DFT results

PBEsol gives BaAu<sub>2</sub>PbTe<sub>4</sub> in I222 (remark: doubtful: it relaxed to a cell whose proportions differ from the given one's by over 8%) a mean atomic volume of 32.3 Å3/atom.

PBEsol gives Sc<sub>4</sub>SnB<sub>2</sub>Se in P-6m2 a mean atomic volume of 18.1 Å3/atom.

r2SCAN predicts that Heusler YCu<sub>2</sub>In in Fm-3m has a mean atomic volume of 17.9 Å3/atom. Experiment gives it a volume of 17.98 Å³/atom (diffraction).

r2SCAN predicts that Ag<sub>5</sub>InF<sub>8</sub> in C2/m has a mean atomic volume of 15.6 Å3/atom.

rVV10 predicts that TiTeSe<sub>2</sub>S<sub>2</sub> in P-1 has a mean atomic volume of 24.2 Å3/atom.

TM predicts that ScAuAg<sub>2</sub> in P4mm has a mean atomic volume of 18.0 Å3/atom.

vdW-DF-C09 predicts that Ba<sub>2</sub>LaNbO<sub>6</sub> in C2/m ([010] axis strained uniaxially by +2%) has a mean atomic volume of 16.1 Å3/atom. In the lab, unstrained Ba2LaNbO6 (C2/m) shows a volume of 15.61 Å³/atom (300 K, diffraction).

SevenNet-0 (machine-learned potential) predicts that MgCdZn<sub>2</sub>Te<sub>4</sub> in P-42m has a mean atomic volume of 32.3 Å3/atom.

r2SCAN predicts that Mg2Hg2Se3Te in R3m (+2% biaxial strain in the (11-20) plane) has a mean atomic volume of 30.2 Å3/atom.

OFR2 gives Zr<sub>2</sub>AgAl in P4/mmm a mean atomic volume of 19.0 Å3/atom.

PBEsol predicts that double perovskite Cs<sub>2</sub>InBiCl<sub>6</sub> has a mean atomic volume of 35.0 Å3/atom.

HSE12 predicts that MgZnYSi<sub>2</sub> in Pmmm has a mean atomic volume of 18.7 Å3/atom.

OFR2 predicts that ordered AlSb<sub>0.25</sub>As<sub>0.75</sub> in Pm-3m has a mean atomic volume of 19.5 Å3/atom.

r2SCAN gives ordered Hf<sub>0.75</sub>Ti<sub>0.25</sub>O<sub>2</sub> in C2/m a mean atomic volume of 12.0 Å3/atom.

LDA predicts that YNi3Au2 in P6/mmm has a mean atomic volume of 15.3 Å3/atom.

PET-OMAD-S+D3(BJ) (machine-learned potential) gives ScSbSe<sub>3</sub> in P2<sub>1</sub>/m ([100] axis strained uniaxially by -1%) a mean atomic volume of 24.0 Å3/atom.